First-principles data

We ran DFT-r2SCAN on a V_Cu× center in Cu₃AsSe₂S₂ (No. 5) and found that its change of the net moment by a vacancy is 0.00 μB.
When MoLaO₃ (No. 62) is calculated with DFT-r2SCAN, the magnetic moment is 0.00 μB per atom.
When wurtzite CdSe is calculated with the study of doping limits (r²SCAN+rVV10, against HSE06's band edges), the n-type doping limit below the conduction-band bottom is -0.86 eV, the p-type doping limit above the valence-band top is -0.22 eV and the lower doping limit is -0.86 eV.
When Cu2MgSiS4 (Pmn21) is calculated with DFT-r2SCAN, the electronic permittivity by r2SCAN is 6.02.
We ran DFT-r2SCAN on BiVO4 (Pbcn) and found that its formation energy is -2.12 eV per atom.
We ran DFT-r2SCAN on a (0001)-oriented surface of Ir₃Hf₅ (No. 178) and found that its surface energy is 1.98 J/m².
When ThMn4Al8 (I4/mmm) is calculated with DFT-r2SCAN, the root-mean-square Fermi velocity is 2.79 10⁵ m/s.
When Cu2ZnSiSe2S2 (Pc) is calculated with DFT-r2SCAN, the formation energy is -0.58 eV per atom.
We ran the study of doping limits (r²SCAN, against HSE06's band edges) on Ti₃Mg₂O₈ (No. 186) and found that its n-type doping limit below the conduction-band bottom is 0.17 eV and its p-type doping limit above the valence-band top is 2.55 eV.
We ran DFT-r2SCAN on CdMg₂O₃ (No. 164) and found that its volume is 10.5 Å³ per atom.
We ran HSE06, as a correction to r²SCAN on a (100)-oriented surface of Ta₂BaO₆ (No. 51) (remark: from the mean of two faces 1.2 eV apart) and found that its electron affinity by HSE06 is 2.61 eV and its ionisation energy by HSE06 at the most stable face is 6.68 eV.
We ran DFT-HSE06 on PtCuCsSe₅ (No. 11) and found that its computed band gap is 1.96 eV.
When HoTlTe₂ (No. 166) is calculated with DFT-HSE06 (remark: 4f levels left out), the computed least direct gap is 1.97 eV and the computed band gap with spin-orbit coupling is 0.83 eV.
When Li₂C₂ (No. 71) is calculated with the study of doping limits (r²SCAN, against HSE06's band edges), the n-type doping limit below the conduction-band bottom is -0.79 eV and the p-type doping limit above the valence-band top is 3.50 eV.
When the (010) surface of AgGa (Pnma) is calculated with RPBE, the surface energy is 0.27 J/m².
We ran r²SCAN+rVV10 on a (051)-oriented surface of IrNi₂ (No. 71) and found that its work function is 5.05 eV.
When SnTi₂Sc (No. 63) is calculated with r²SCAN+rVV10, the elongation of the equilibrium shape is 1, the flatness of the equilibrium shape is 1.66, the share of the equilibrium shape on its main form of face is 40 %, the mean surface energy of the equilibrium shape is 1.518 J/m², the formation energy of a 5 nm particle is -0.198 eV per atom and the sphericity of the equilibrium shape is 0.88.
When In₆Ba₄O₁₃ (No. 45) is calculated with DD-RSH-CAM, the computed band gap by DD-RSH-CAM is 2.62 eV.
We ran the study of a defect (r²SCAN, against HSE06's band edges) on a V_Sc center in ScYN₂ (No. 166) and found that its defect's formation energy in mid-gap, under the growth that favours it is 6.27 eV.
When Sr3PbO4 (Pmn21) is calculated with DFT-r2SCAN, the shear modulus is 45 GPa and the Young's modulus is 115 GPa.
When ZnP2O6 (amorphous) is measured, the density is 2.88 g/cm³ (melt-quenched glass). When α-ZnP₂O₆ (No. 15) is calculated with DFT-r2SCAN, the density is 3.63 g/cm³, the energy above competing phases is -35 meV/atom and the cohesive energy is 5.03 eV/atom.
When NiMgGe (Pnma) is measured, the volume is 15.25 Å³/atom (293 K, diffraction). When NiMgGe (No. 62) is calculated with OFR2, the volume is 14.7 Å³ per atom.
We ran r²SCAN+rVV10 on CrPrTeO₆ (No. 163) and found that its volume is 13.1 Å³ per atom.
When Al₃Ir (No. 194) is calculated with DFT-r2SCAN, the root-mean-square Fermi velocity is 5.52 10⁵ m/s, the plasma frequency along a is 3.36 eV, the plasma frequency along b is 3.36 eV and the plasma frequency along c is 3.60 eV.